Computed values

[DFT (PBEsol)] manganese (R-3m), (0001) in-plane biaxial strain of +2%, no out-of-plane cell relaxation (remark: without LO-TO splitting): highest Γ-point phonon frequency = 280 cm^-1
[r2SCAN meta-GGA] cobalt metastannate (R-3) (remark: without LO-TO splitting): highest Γ-point phonon frequency = 620 cm^-1
[r²SCAN+D4] ordered Hg0.25Mg0.75Te (Amm2) (remark: without LO-TO splitting): highest Γ-point phonon frequency = 283 cm^-1
[GFN1-xTB (tight binding)] ordered GaP0.2As0.8 (I-4) (remark: without LO-TO splitting): highest Γ-point phonon frequency = 302 cm^-1
[DFT (PBEsol)] Gd3ScS (Pm-3m) (remark: without LO-TO splitting): highest Γ-point phonon frequency = 352 cm^-1
[r²SCAN+D3(BJ)-ATM] Cs2HfCl4Br2 (I4/mmm) (remark: without LO-TO splitting): highest Γ-point phonon frequency = 310 cm^-1
[PET-MAD-S 1.6 (machine-learned potential)] Cr6N (P-31m), lattice parameters set to Cr6O values (remark: without LO-TO splitting): highest Γ-point phonon frequency = 689 cm^-1
[r2SCAN meta-GGA] RbScO2 (P4/nmm), pressurized to 3 GPa (remark: without LO-TO splitting): highest Γ-point phonon frequency = 793 cm^-1
[r²SCAN+D3(BJ)-ATM] Al5N2As3 (I-4m2) (remark: without LO-TO splitting): highest Γ-point phonon frequency = 592 cm^-1
[DFT (PBEsol)] Al2BiSbTe4 (P2/m), at 2 GPa (remark: without LO-TO splitting): highest Γ-point phonon frequency = 265 cm^-1
[DFT (PBEsol)] Ba2AgO2F (R-3m) (remark: without LO-TO splitting): highest Γ-point phonon frequency = 549 cm^-1
[r2SCAN meta-GGA] Rb2GeSeTe (P21/m) (remark: without LO-TO splitting): highest Γ-point phonon frequency = 256 cm^-1
[HSE06 hybrid DFT] cadmium telluride, [110] axis strained uniaxially by +0.8% (remark: without LO-TO splitting): highest Γ-point phonon frequency = 136 cm^-1 [observed: unstrained CdTe (F-43m): highest zone-centre phonon = 141 cm⁻¹ (Raman scattering)]
[MACE-MPA-0 (machine-learned potential)] RuPt4 (R-3m) (remark: without LO-TO splitting): highest Γ-point phonon frequency = 203 cm^-1
[DFT (PBEsol)] Ge2HfO4 (P42/mbc) (remark: without LO-TO splitting): highest Γ-point phonon frequency = 674 cm^-1
[DFT (PBEsol)] B8P3As4Sb (Pm) (remark: without LO-TO splitting): highest Γ-point phonon frequency = 796 cm^-1
[MACE-MPA-0 (machine-learned potential)] Lu2PdAg (P4/mmm), [110] axis strained uniaxially by +1% (remark: without LO-TO splitting): highest Γ-point phonon frequency = 92 cm^-1
[rev-vdW-DF2] B11 TiAu, +2.4% [001] uniaxial strain, lateral dimensions fixed (remark: without LO-TO splitting): highest Γ-point phonon frequency = 273 cm^-1
[r2SCAN meta-GGA] Ba2CaSe3 (P-3m1) (remark: without LO-TO splitting): highest Γ-point phonon frequency = 215 cm^-1
[HISS] TiCu2Al (Fm-3m), +2% biaxial strain in the (110) plane (remark: without LO-TO splitting): highest Γ-point phonon frequency = 305 cm^-1
[PET-OMat-S (machine-learned potential)] copper germanium selenide (P31m) (remark: without LO-TO splitting): highest Γ-point phonon frequency = 226 cm^-1
[HSE06 hybrid DFT] TaPd2Ni (P4/mmm), -1.2% isotropic strain within the (001) plane (remark: without LO-TO splitting): highest Γ-point phonon frequency = 238 cm^-1
[r2SCAN meta-GGA] CoGaF6 (R-3) (remark: without LO-TO splitting): highest Γ-point phonon frequency = 641 cm^-1
[r2SCAN meta-GGA] Cd2Be2S3Se (Pmm2) (remark: without LO-TO splitting): highest Γ-point phonon frequency = 561 cm^-1
[HSE06 hybrid DFT] Sc2Te2Se (Cc), +4.5% shear strain between [010] and [001] (remark: without LO-TO splitting): highest Γ-point phonon frequency = 281 cm^-1
[PET-OMat-S (machine-learned potential)] TiZnBi (I4/mmm), sheared by +3.6% between the [110] and [001] axes (remark: without LO-TO splitting): highest Γ-point phonon frequency = 236 cm^-1
[DFT (PBEsol)] SiSn (Pmma) (remark: without LO-TO splitting): highest Γ-point phonon frequency = 403 cm^-1
[DFT (PBEsol)] Na2ThAs2 (P-3m1) (remark: without LO-TO splitting): highest Γ-point phonon frequency = 199 cm^-1
[DFT-LDA] LaHgAsO (P4/nmm) (remark: without LO-TO splitting): highest Γ-point phonon frequency = 398 cm^-1
[MACE-MPA-0 (machine-learned potential)] HfTaNbC2 (Imm2), +1% biaxial strain in the (001) plane (remark: without LO-TO splitting): highest Γ-point phonon frequency = 634 cm^-1
[DFT (PBEsol)] PdNi8 (I4/mmm) (remark: without LO-TO splitting): highest Γ-point phonon frequency = 281 cm^-1
[DFT (PBEsol)] ZrRu6Si4 (P-6m2) (remark: without LO-TO splitting): highest Γ-point phonon frequency = 426 cm^-1